First-principles data

At the OFR2 level, Au2Nb (P6/mmm, #191) shows an enthalpy of formation of -0.18 eV/atom.

According to r2SCAN, Co21Mn2B6 (Fm-3m, #225) (biaxially strained by -0.75% in the (001) plane) has a magnetic moment per atom of 1.24 μ_B/atom.

At the PBEsol level, Gd3Te2F4 (I4/mmm, #139) (remark: without LO-TO splitting) shows a maximum zone-center phonon frequency (no LO-TO splitting) of 342 1/cm.

According to GFN1-xTB (tight binding), WSe2 (Pa-3, #205) (pressurized to 8 GPa) has a volume per atom of 18.2 A^3/atom. In experiments on WSe2 (P63/mmc) at ambient pressure, the volume is 20.26 Å³/atom (diffraction).

At the r2SCAN level, Al2Ni (Fm-3m, #225) (using the PdAl2 cell parameters) shows an elastic Debye temperature θD of 445.9 K.

At the HSE06 level, CoAuNa2O4 (Pm, #6) (biaxially strained by -2% in the (100) plane) shows a computed E_gap of 3.55 eV.

According to PBEsol, ThCr2Si2-type Rh2BaAs2 (+2% [001] uniaxial strain, lateral dimensions fixed) has a density of states N(E) averaged over approximately EF ± 0.2 eV of 0.640 states/eV per atom, an elastic strain energy of 2.330 meV per atom and a uniaxial stress (tension positive) of 1.914 GPa.

At the HSEsol level, Al2Si2O7 (Fd-3m, #227) shows a computed Eg (direct) of 6.019 eV.

At the PBEsol level, Zr6RuIn2 (P-62m) shows a volume per atom of 21.2 A^3/atom.

According to B3LYP, SiO2 (P1, #1) (+2% [100] uniaxial strain, lateral dimensions fixed) has a computed E_gap of 7.75 eV. In experiments on unstrained SiO2 (phase not stated), the band gap is 9.0 eV (indirect).

At the PBEsol level, C6H12N2Te4Sn (C2/c, #15) shows a computed Eg (direct) of 1.470 eV.

At the r²SCAN+rVV10 level, Pt2Ti2MoWS12 (C2) (on the lattice of Pt2Sn2MoWS12) shows a density of states N(E) averaged over approximately EF ± 0.4 eV of 0.281 states/eV per atom, a spin polarization P close to the Fermi level of 1.95 % and a highest spin moment of any atom of 2.049 μ_B.